We ran r²SCAN+rVV10 on tetragonal Ir4PdPt3 [#139] (constrained to the Co4PdPt3 lattice) and found that its calculated band gap is 0.00 eV. We ran PBEsol on KNaOsO4 [I-4] (remark: without LO-TO splitting) and found that its highest zone-center phonon is 888 cm⁻¹. We ran HSE06 on trigonal Mo4NbTi [#164] and found that its calculated band gap is 0.00 eV. We ran rSCAN on tetragonal Ag2GeS4Zn [#121] (remark: doubtful: it includes the strain energy of another functional's geometry) and found that its formation energy is -0.46 eV per atom. In the lab, Ag2GeS4Zn (phase not stated) shows a formation enthalpy of -449.2 kJ/mol (298 K). When tetragonal CdI4Li2 [#111] (under biaxial strain of +2.4% in the (001) plane, other dimensions fixed) is calculated with HSE06, the calculated smallest direct gap is 3.677 eV. When Mg2HgZn3Se6 [P3m1] is calculated with PBEsol, the formation energy is -0.75 eV per atom. We ran rVV10 on trigonal AlAsSeSi [#156] and found that its elastic constant C13 is 14.29 GPa, its elastic constant C33 is 32.26 GPa, its elastic constant C44 is 8.68 GPa and its Poisson's ratio (Hill average) is 0.259. When monoclinic AlAsGaIn2N3 [#6] is calculated with r2SCAN, the density of states within about 0.4 eV of the Fermi level is 0.102 states/eV per atom, the highest zone-centre vibration of the computed cell is 637.2 cm⁻¹ and the energy of mixing from In2Al2N3As and In2Ga2N3As in the Pm structure is -3.721 meV/atom. We ran MS0 on monoclinic C2LiS2 [#12] and found that its calculated band gap is 1.36 eV. We ran PBEsol on orthorhombic AgCdSr2 [#38] (constrained to the Sr2AgZn lattice) and found that its density of states within about 0.2 eV of the Fermi level is 0.652 states/eV per atom and its mean Fermi velocity is 4.243 10⁵ m/s. We ran r2SCAN on rhombohedral Cd3MgS2Se2 [#160] (at 1.5 gigapascals) and found that its lattice constant a is 4.169 Å, its lattice constant c is 41.04 Å, its density is 4.707 g/cm³, its mean distance to the nearest neighbour is 2.541 Å, its shortest distance from S to its first shell of neighbours is 2.495 Å and its longest distance from S to its first shell of neighbours is 2.540 Å. When Cu7Co [Fm-3m] is calculated with HSE06 (remark: not the ground state), the bulk modulus is 127 GPa. We ran GFN1-xTB (tight binding) on orthorhombic GaIn4P4Sb [#44] (remark: without LO-TO splitting) and found that its highest zone-center phonon is 351 cm⁻¹. We ran r2SCAN on YSc2InN4 [I-4m2] (-2.4% biaxial strain in the (001) plane) and found that its strain normal to the (001) plane is 1.762 %. We ran LDA on orthorhombic O4SiSn [#65] and found that its elastic Debye temperature is 736.1 K. We ran r2SCAN on orthorhombic GaLaOTe2 [#29] and found that its hole mass (harmonic mean over directions) is 0.546 m_e. When trigonal Ge2LaNi2Ta [#164] is calculated with PBEsol (remark: without LO-TO splitting), the highest zone-center phonon is 255 cm⁻¹. We ran HSE06 on orthorhombic Se2TeY2 [#71] and found that its volume is 32.1 Å³ per atom. We ran MACE-MPA-0 (machine-learned potential) on triclinic AlCdLuSe3Te [#1] and found that its formation energy is -0.93 eV per atom. We ran r2SCAN on trigonal CaPb2S3 [#164] and found that its volume is 25.6 Å³ per atom. When rhombohedral Al3InN4 [#160] (under biaxial strain of +3.6% in the (0001) plane, other dimensions fixed) is calculated with DD-r²SCANH, the calculated smallest direct gap is 2.920 eV. When NaFeTiS4 [Cm] (at 2.5 GPa) is calculated with PBEsol, the lattice constant a is 13.62 Å, the lattice constant b is 3.271 Å, the lattice constant c is 5.541 Å, the density is 3.467 g/cm³, the mean distance to the nearest neighbour is 2.343 Å and the mean distance from the Fe site to its 6 nearest neighbours is 2.281 Å. When powellite (CaMoO4) (+0.5% equibiaxial strain in (110)) is calculated with PBEsol (remark: without LO-TO splitting), the highest zone-center phonon is 878 cm⁻¹. In the lab, unstrained CaMoO4 (I41/a) shows a highest zone-centre phonon of 879 cm⁻¹ (spontaneous Raman). We ran rVV10 on rhombohedral Ge2Sb2SnTe6 [#160] and found that its elastic constant C33 is 37.40 GPa, its elastic constant C44 is 24.19 GPa and its Poisson's ratio (Hill average) is 0.269. We ran r²SCAN+SOC on orthorhombic AgCu [#59] and found that its density of states within about 0.2 eV of the Fermi level is 0.283 states/eV per atom, its mean Fermi velocity is 10.33 10⁵ m/s, its shear modulus (Hill average) is 29.61 GPa, its Young's modulus (Hill average) is 82.26 GPa, its Poisson's ratio (Hill average) is 0.389 and its longitudinal speed of sound in a polycrystal is 4.087 km/s. We ran PET-OMat-S+D3(BJ) (machine-learned potential) on stannite-type CdCu2GeTe4 (under uniaxial strain of -0.8% in the [001] direction) (remark: without LO-TO splitting) and found that its highest zone-center phonon is 229 cm⁻¹. We ran rVV10 on laitakarite (Bi4Se3) (under uniaxial strain of -3% in the [1-100] direction) and found that its energy relative to the unstrained cell is 3.290 meV/atom and its uniaxial stress, positive in tension is -1.185 GPa. We ran r2SCAN on Ti4Ta4CrMo [P-1] (-3.6% biaxial strain in the (001) plane) and found that its longest distance from Ti to its first shell of neighbours is 3.324 Å and its strain normal to the (001) plane is 3.610 %. We ran HSE06 on Sn2Sb3As3 [Fmm2] and found that its calculated band gap is 0.00 eV. We ran WC on rhombohedral B2BaO6Y [#148] and found that its volume is 14.2 Å³ per atom. We ran r²SCAN+D3(BJ)-ATM on monoclinic Br4CdI2InTl [#5] (remark: without LO-TO splitting) and found that its highest zone-center phonon is 176 cm⁻¹. We ran r2SCAN on monoclinic CN2Ta2W [#8] (remark: doubtful) and found that its phonon-limited resistivity at 300 K is 22.4 μΩ cm.